{"formula": "GaSc2N3", "sg": "P-3m1", "xc": "PET-MAD-S 1.6 (machine-learned potential)", "cell volume per atom [Å3/atom]": 11}
{"formula": "cubic K3Sb", "xc": "LDA", "cell volume per atom [Å3/atom]": 34, "measured": "volume 38.29 Å³/atom (diffraction)"}
{"formula": "wurtzite CdSe", "xc": "PET-MAD-S 1.6 (machine-learned potential)", "cell volume per atom [Å3/atom]": 29, "measured": "volume 28.05 Å³/atom (diffraction)"}
{"formula": "epsilon-ZrH2", "case": "at 5 gigapascals", "xc": "PET-OMAD-S (machine-learned potential)", "cell volume per atom [Å3/atom]": 9, "measured": "ZrH2 (I4/mmm) at ambient pressure: volume 9.13 Å³/atom (diffraction)"}
{"formula": "Zn5Ca", "sg": "P6/mmm", "xc": "PBEsol", "cell volume per atom [Å3/atom]": 17}
{"formula": "Re2Ta", "sg": "P-3m1", "xc": "AM05", "cell volume per atom [Å3/atom]": 15}
{"formula": "fcc Ag", "case": "(001) in-plane biaxial strain of -1%", "xc": "PBEsol", "cell volume per atom [Å3/atom]": 17, "measured": "unstrained Ag (Fm-3m): volume 17.05 Å³/atom (293 K, diffraction)"}
{"formula": "CoGe", "sg": "Pm-3m", "xc": "PBEsol", "cell volume per atom [Å3/atom]": 12}
{"formula": "LaAl2As2", "sg": "P-3m1", "xc": "PBE", "cell volume per atom [Å3/atom]": 23}
{"formula": "hcp Hf", "xc": "PBE", "cell volume per atom [Å3/atom]": 23, "measured": "volume 22.35 Å³/atom (diffraction)"}
{"formula": "antifluorite Rb2S", "sg": "Fm-3m", "case": "at 6 gigapascals", "xc": "r²SCAN+rVV10", "cell volume per atom [Å3/atom]": 31, "measured": "Rb2S (Fm-3m) at ambient pressure: volume 37.31 Å³/atom (diffraction)"}
{"formula": "Al2GaN3", "sg": "P3m1", "xc": "TPSS", "cell volume per atom [Å3/atom]": 11}
{"formula": "γ-MoC", "xc": "PBEsol", "cell volume per atom [Å3/atom]": 10}
{"formula": "T2-MgAl2C2", "sg": "P-3m1", "case": "-1% uniaxial strain along [11-20]", "xc": "PET-OMat-S (machine-learned potential)", "cell volume per atom [Å3/atom]": 11, "measured": "unstrained MgAl2C2 (P-3m1): volume 11.49 Å³/atom (298 K, diffraction)"}
{"formula": "CaBa2N2", "sg": "I4/mmm", "xc": "TPSS", "cell volume per atom [Å3/atom]": 26}
{"formula": "anduoite (RuAs2)", "case": "at 2 gigapascals", "xc": "PBEsol", "cell volume per atom [Å3/atom]": 16, "measured": "RuAs2 (Pnnm) at ambient pressure: volume 16.61 Å³/atom (diffraction)"}